Computed values

| Crystal | Symmetry | System | Functional | Computed band gap [eV] | lab value |
|---|---|---|---|---|---|
| Cr1 F6 Sb1 | R3̄ | - | r2SCAN50 | 8.11 | - |
| Pb2Hg4Se3S3 | P1 | +3% biaxial strain in the (001) plane | DD-r2SCANH | 2.08 | - |
| spinel magnesium scandium selenide | - | - | HSE06 hybrid DFT | 2.04 | band gap 2.3 eV (powder, optical absorption) |
| As1 Ca1 P1 Si1 | I2₁2₁2₁ | - | DFT (PBEsol) | 0.90 | - |